triclinic Cs$_{3}$SbS$_{2}$F$_{4}$ (P1); r2SCAN+rVV10; cell volume per atom 27 Å^3/atom
Cs3SbS3 (R3m); HSE; calculated electronic band gap 3.4 eV
SrFeAsF (P4/nmm); r²SCAN; G-modulus 39.8 GPa; elastic modulus (E) 100 GPa
tetragonal EuIr$_{3}$P (I4/mmm); r²SCAN; G-modulus 85 GPa; elastic modulus (E) 223 GPa
K2PtCl6-type rubidium hafnium chloride; r2SCAN0; net magnetic moment μ 0.0 μB/atom
monoclinic CrP$_{2}$O$_{6}$ (C2/m); r2SCAN+U; crystallographic density D$_{x}$ 2.89 g/cm^3
hexagonal gadolinium (P6/mmm); GGA-PBE; net magnetic moment μ 0.0 μB/atom; vs experimental value: Gd (hcp, P63/mmc): saturation moment per atom = 7.63 μB
triclinic Cs$_{3}$Co$_{4}$O$_{8}$ (P1); r2SCAN+U; heat of formation -1.3 eV per atom
PbMnO3 (R-3); r2SCAN+U+rVV10; calculated electronic band gap 1.8 eV
orthorhombic HfGeS$_{3}$ (Pnma); r2SCAN+rVV10; cell volume per atom 23 Å^3/atom
kaliochalcite (KCu$_{2}$H$_{3}$O$_{2}$(SO$_{4}$)$_{2}$); r²SCAN; crystallographic density D$_{x}$ 3.44 g/cm^3; energy above the convex hull of competing phases -14 meV per atom; cohesive energy 4.12 eV per atom
chalcopyrite magnesium germanium phosphide; r2SCANh; cell volume per atom 22 Å^3/atom
triclinic Rb$_{2}$KCoF$_{6}$ (P$\bar{1}$); r2SCAN+U (remark: the magnetic order is undecided); net magnetic moment μ 0.0 μB/atom
hexagonal Cr$_{2}$BeB$_{6}$ (P6/mmm), no spin; r²SCAN; heat of formation -0.1 eV per atom
Li2Be(NH2)4 (C2); HSE; heat of formation -0.5 eV per atom
monoclinic niobium dioxide (P2$_{1}$/c); r2SCAN+rVV10; net magnetic moment μ 0.0 μB/atom
trigonal LuZnAlGe$_{2}$ (P3m1); r²SCAN; crystallographic density D$_{x}$ 6.93 g/cm^3; energy above the convex hull of competing phases -37 meV per atom; cohesive energy 3.88 eV per atom; density of states at the Fermi energy 0.14 per eV per atom
monoclinic lanthanum metaborate (C2/c); r²SCAN; crystallographic density D$_{x}$ 4.20 g/cm^3; energy above the convex hull of competing phases 2 meV per atom; cohesive energy 6.93 eV per atom; vs experimental value: density = 4.219 g/cm³ (single crystal, calculated from X-ray cell)
trirutile-type manganese antimonate; r²SCAN; calculated electronic band gap 0.0 eV; vs experimental value: MnSb2O6 (P321): band gap = 1.78 eV (nanostructure, photoacoustic spectroscopy)
quadruple perovskite LaCu$_{3}$Ru$_{4}$O$_{12}$; r²SCAN; crystallographic density D$_{x}$ 7.37 g/cm^3; energy above the convex hull of competing phases 6 meV per atom; cohesive energy 5.12 eV per atom; density of states at the Fermi energy 0.36 per eV per atom
tetragonal PuMg$_{2}$Si$_{2}$ (I4/mmm); GGA-PBE; cell volume per atom 20 Å^3/atom
rhombohedral KNiF$_{6}$ (R$\bar{3}$m); r2SCAN+U; heat of formation -1.8 eV per atom
rhombohedral LiMo$_{2}$O$_{4}$ (R3m); r²SCAN; heat of formation -2.1 eV per atom
hexagonal ScPtAl (P$\bar{6}$2m); r²SCAN; heat of formation -1.2 eV per atom